Computed values

Pb2Cd2SSe3 (Cm), at 1.5 GPa | PET-MAD-S 1.6+D3(BJ) (machine-learned potential) | average volume per atom 24 Å³ per atom
Si (Ia-3, No. 206) | DFT (LDA) | average volume per atom 18 Å³ per atom [measured: volume = 18.26 Å³/atom (diffraction)]
brookite TiO2 (Pbca), +1.5% uniaxial strain along [100] | rigid-ion Morse (force field) | average volume per atom 11 Å³ per atom [measured: unstrained TiO2 (Pbca): volume = 10.72 Å³/atom (diffraction)]
Ba2PdGa3 (Fmmm) | DFT-PBEsol | average volume per atom 27 Å³ per atom
Cu4Hg2SiGeS4Se4 (P1), -1.6% biaxial strain in the (010) plane | DFT (r2SCAN) | average volume per atom 21 Å³ per atom
Ti3VRu2Si4 (Amm2, No. 38), ε_[010] = -1.5%, uniaxial | DFT (r2SCAN) | average volume per atom 14 Å³ per atom
Ti7Ni6 (R-3m, No. 166), biaxial ε_∥ = -0.75%, (0001) plane | PET-OMat-S (machine-learned potential) | average volume per atom 14 Å³ per atom
Rb2Ge2Se5 (P2_1/c, No. 14) | r²SCAN+rVV10 | average volume per atom 33 Å³ per atom
BaSrAg2P2 (P-3m1, No. 164) | B3PW91 | average volume per atom 25 Å³ per atom
B2 BaSe | WC | average volume per atom 30 Å³ per atom [measured: BaSe (Fm-3m): volume = 35.94 Å³/atom (diffraction)]
Lu5Se4S (I4/mmm), -3% biaxial strain in the (001) plane | DFT-PBEsol | average volume per atom 20 Å³ per atom
LaPt3 (Pm-3m, No. 221) | DFT-PBEsol | average volume per atom 18 Å³ per atom [measured: volume = 16.91 Å³/atom (diffraction)]
A15 Nb3Sn (Pm-3n, No. 223) | MACE-MPA-0 (machine-learned potential) | average volume per atom 19 Å³ per atom [measured: volume = 18.33 Å³/atom (diffraction)]
CsRbMgCrH6 (P3m1, No. 156), antiferromagnetic order between adjacent (10-11) planes | r²SCAN+rVV10 | average volume per atom 16 Å³ per atom
NiSi (P2_1/c, No. 14) | DFT-PBEsol | average volume per atom 12 Å³ per atom [measured: NiSi (Pnma): volume = 12.09 Å³/atom (diffraction)]
La6HfNbBi10 (P-31m, No. 162) | PET-OMAD-S (machine-learned potential) | average volume per atom 29 Å³ per atom
MnCuGa2 (P4/mmm, No. 123) | MS2 | average volume per atom 13 Å³ per atom
LiCdI3 (C2/m, No. 12), ε_[100] = +1.6%, uniaxial | rev-vdW-DF2 | average volume per atom 38 Å³ per atom
AgC5N6H3 (P2_1/c, No. 14), ε_[001] = +1.2%, uniaxial | DFT (LDA) | average volume per atom 10 Å³ per atom [measured: unstrained AgC5N6H3 (P21/c): volume = 10.72 Å³/atom (273 K, diffraction)]
SrAgTeCl (P4/nmm, No. 129) | hybrid DFT (HSE06) | average volume per atom 27 Å³ per atom
α-Fe2O3 (R-3c, No. 167) | DFT (r2SCAN) | average volume per atom 10 Å³ per atom [measured: volume = 10.06 Å³/atom (diffraction)]
ullmannite-type IrBiS, ε_[001] = -1.2%, uniaxial | PET-OMat-S (machine-learned potential) | average volume per atom 20 Å³ per atom
α-USrO4 | mBEEF | average volume per atom 14 Å³ per atom
Ba2IrNiCd4 (Amm2, No. 38) | DFT-PBEsol | average volume per atom 24 Å³ per atom
SiH8 (I-4m2, No. 119), P = 0.5 GPa | HSE06+D3 | average volume per atom 11 Å³ per atom
LaCrCl2F4 (I4/mmm, No. 139), biaxial ε_∥ = +1%, (001) plane | MACE-MPA-0 (machine-learned potential) | average volume per atom 24 Å³ per atom
Hg4Sn2S3Te3 (P3m1) | DFT-PBEsol | average volume per atom 25 Å³ per atom
Cu2B2SSe3 (P1, No. 1) | hybrid DFT (HSE06) | average volume per atom 16 Å³ per atom
Ag2CuIn2 (C2/m, No. 12), biaxial ε_∥ = -1.5%, (010) plane | DFT-PBEsol | average volume per atom 18 Å³ per atom
CoP2O6 (P-31m) | DFT (r2SCAN) (remark: not the ground state) | average volume per atom 9 Å³ per atom [measured: CoP2O6 (C2/c): volume = 11.84 Å³/atom (diffraction)]
LuFeC2 (P4/nmm, No. 129) | DFT-PBEsol | average volume per atom 11 Å³ per atom
La3InN2 (P63/mmc) | PET-OMat-S (machine-learned potential) | average volume per atom 23 Å³ per atom